DFT results

1. BaHfAs2 (R-3m), (11-20) surface, 4.0 Å film: r2SCAN+SOC ionization energy 3.99 eV
2. Mn4Co5Ni (P4/mmm, tetragonal): r2SCAN meta-GGA density of states within about 0.4 eV of the Fermi level 0.824 states/eV per atom, spin polarisation near the Fermi level 14.35 %, largest spin moment on one atom 3.277 μB
3. cubic perovskite BaNbO3: WC density of states within about 0.4 eV of the Fermi level 0.252 states/eV per atom
4. NiPt3Pd8Tl4 (I4/mmm, tetragonal): MACE-MPA-0 (machine-learned potential) bulk modulus 129 GPa
5. Mg3Rh3Bi (R-3m, rhombohedral), arsenic-on-bismuth substitution, 1/4 substitution: HISS density of states within about 0.4 eV of the Fermi level 0.333 states/eV per atom
6. ordered Sn0.0625Ge0.125Si0.8125 (Cm, monoclinic), neutral silicon monovacancy (site 3 of 9), 32 atoms per supercell, pure elements as reference: DFT (PBEsol) (remark: doubtful) formation energy 2.95 eV
7. CuCd2GaTe2S2 (C2, monoclinic): HSE12s (remark: doubtful: it includes the strain energy of another functional's geometry) energy of mixing from CuCd2GaTe4 and CuCd2GaS4 in the I-42m structure 29.78 meV/atom
8. indium (P4_132, cubic), (001) slab, 4.0 Å slab: WC calculated band gap 0.00 eV; vs experimental value: bulk In (I4/mmm): band gap 0 eV (a metal, no gap)
9. 3R-silver aluminate, ruthenium-on-aluminum substitution, 1/7 substitution: r2SCAN meta-GGA net spin moment of the cell 1 μB, largest spin moment on one atom 0.849 μB
10. Mg2ZnWO6 (R3, rhombohedral), gold-on-magnesium substitution (site 2 of 2), 1/8 substitution: AM05+U net spin moment of the cell 0.999 μB, largest spin moment on one atom 0.469 μB
11. ordered SnS1.2Se0.8 (P-3m1, trigonal), neutral sulfur self-interstitial, 45 atoms per supercell, pure elements as reference: SevenNet-0+D3(BJ) (machine-learned potential) formation energy 0.66 eV
12. RbLiCdS2 (C2/m, monoclinic): HISS calculated band gap 3.37 eV